Simulation summary

Within PET-OMat-S (machine-learned potential), tetragonal Cs2HfBr5I in I4mm, No. 107 (uniaxially strained by -1% along [110]) is found to have a cell volume per atom of 41.0 A^3/atom.

orthorhombic ZrMoS4 in Pmmn, No. 59 (+3.6% strain along the [100] axis, no transverse cell relaxation) was studied in GFN1-xTB (tight binding) (remark: doubtful: it relaxed to a cell whose proportions differ from the given one's by over 8%; without LO-TO splitting), where its highest Γ-point phonon frequency equals 329 cm-1.

Experiment gives PbWO4 (I41/a) a formation enthalpy of -1121 kJ/mol (298 K). scheelite-type PbWO4 in I41/a (started as I41/a) was studied in r2SCAN+rVV10 (remark: doubtful: it includes the strain energy of another functional's geometry), where its formation energy equals -2.11 eV atom⁻¹.

Within optB88-vdW, trigonal TiSn3S3Se5 in P3m1, No. 156 (+1.6% strain along the [1-100] axis, no transverse cell relaxation) is found to have an energy difference ΔE with respect to the unstrained lattice of 1.760 meV/atom and a uniaxial stress (tension positive) of 1.530 GPa.

Experimentally, unstrained HfSe2 (1T, P-3m1) has a smallest direct gap of 2.02 eV (reflectivity). Within rVV10, 1T-hafnium diselenide ([1-100], [0001] shear strain component = +1.5%) is found to have a calculated minimum direct band gap of 1.349 eV.

Within revM06, monoclinic CuF3 (copper(III) fluoride) in C2/m, No. 12 ((001) biaxial strain, ε∥ = -2.4%, ε⊥ = 0) is found to have a largest local spin magnetic moment μ_spin of 1.254 μ_B.

When ZnTe (zincblende, F-43m) is measured, the static permittivity is 10.1 (single crystal, clamped). wurtzite ZnTe in P63mc was studied in r²SCAN, where its static εr equals 10.2.

tetragonal Hg3ZnSe4 in I-42m, No. 121 was studied in SevenNet-0 (machine-learned potential), where its second-order elastic constant C44 equals 17.04 GPa, its isotropic Poisson ratio (VRH) equals 0.377, its longitudinal wave speed cL in a polycrystal equals 2.925 km s⁻¹, its aggregate shear-wave velocity VS equals 1.300 km s⁻¹ and its ΘD (elastic) equals 142.2 K.

tetragonal AuH4WNS4 in I-4, No. 82 was studied in HSE06+D3(BJ), where its formation energy equals -0.41 eV atom⁻¹.

Cu3Sn2S2 in R-3m was studied in SG4, where its electronic density of states near the Fermi level (within about 0.2 eV) equals 0.428 states/eV per atom.

zincblende cadmium selenide ((110) biaxial strain, ε∥ = -3%, ε⊥ = 0) was studied in PBEsol, where its energy difference ΔE with respect to the unstrained lattice equals 19.61 meV/atom and its average in-plane stress (tensile positive) equals -3.950 GPa.

TiIrCuAl6 in P4mm was studied in HISS, where its electronic density of states near the Fermi level (within about 0.2 eV) equals 0.294 states/eV per atom.

Within PBEsol, trigonal SrLaAg2Ga2 in P-3m1, No. 164 is found to have a lowest q = 0 optical phonon frequency ν_opt (minus sign if imaginary) of 67.12 cm-1.

hexagonal BaPt3Ag2 in P6/mmm, No. 191 was studied in r²SCAN, where its cell volume per atom equals 20.2 A^3/atom.

Experiment gives unstrained SiO2 (P42/mnm) an optical gap of 8.75 eV (single crystal, 290 K, optical absorption threshold). Within HSE06, hexagonal SiO2 (silicon dioxide) in P6322, No. 182 (uniaxially strained by +2.4% along [0001]) is found to have a calculated minimum direct band gap of 7.312 eV, an energy difference ΔE with respect to the unstrained lattice of 6.477 meV/atom and a uniaxial stress (tension positive) of 5.506 GPa.

2H-tungsten diselenide ([11-20], [1-100] shear strain component = +2.4%) was studied in HSE06+D3, where its lowest q = 0 optical phonon frequency ν_opt (minus sign if imaginary) equals 20.47 cm-1.